{"compound": "gamma′-Ni3Al", "space_group": "#221", "observed": "net moment = 0.0563 μB/atom (at a low temperature)", "method": "WC", "remark": "doubtful: the smearing may have much effect on the result", "magnetic moment per atom [μB per atom]": 0.1}
{"compound": "GeClBr", "space_group": "C2/m", "system": "at 4 GPa", "method": "r2SCAN+rVV10", "calculated band gap [eV]": 2.4}
{"compound": "ZnCoS2", "space_group": "P-4m2", "system": "on the lattice of ZnCoSe2", "method": "HSE12s", "magnetic moment per atom [μB per atom]": 0.0}
{"compound": "BeSiSb2", "space_group": "#43", "method": "GGA-PBEsol", "volume [A^3/atom]": 24}